First-principles data

Formula & Space group & observed & Method & Volume per atom [A^3/atom] \\
\hline
TaO2(ClO2) & Cc & - & r2SCAN+rVV10 & 14.1 \\
orthorhombic AgH2F3 & Immm & - & r2SCAN+D4 & 12.3 \\
tetragonal TlGaSe2 (thallium gallium diselenide) & I4/mcm & volume 26.01 Å³/atom (diffraction) & HSE06+D3 & 24.8 \\
tetragonal Zr5Si3 & I4/mcm & Zr5Si3 (P63/mcm): volume 18.71 Å³/atom (diffraction) & r2SCAN & 19.1 \\
InSbTe3 & R3m & - & r2SCAN+rVV10 & 32.1 \\
NaTlO & R-3m & - & HSE06 & 19.3 \\
Ba3N4 & Immm & - & r2SCAN+rVV10 & 23.5 \\
Re2RuB & Cmc21 & - & r2SCAN & 12.1 \\
CsCl-type CoBe & - & volume 8.85 Å³/atom (diffraction) & PBEsol & 8.4 \\
tetragonal CaBe2Si2 & I4/mmm & - & PBEsol & 14.7 \\
NiZn & I41/amd & NiZn (Pm-3m): volume 12.30 Å³/atom (diffraction) & r2SCAN & 11.7 \\
tetragonal AcNiSi3 & I4mm & - & r2SCAN & 18.0 \\
tetragonal TaH (tantalum monohydride) & I-4m2 & - & r2SCAN & 10.2 \\
Ga3AlSe4 & P3m1 & - & rev-vdW-DF2 & 25.0 \\
monoclinic SbI3 (antimony triiodide) & Cc & SbI3 (R-3): volume 42.20 Å³/atom (diffraction) & r2SCAN+rVV10 & 42.2 \\
orthorhombic BaNb2O6 (barium metaniobate) & Pbcn & BaNb2O6 (P21/c): volume 13.86 Å³/atom (diffraction) & r2SCAN+rVV10 & 14.4 \\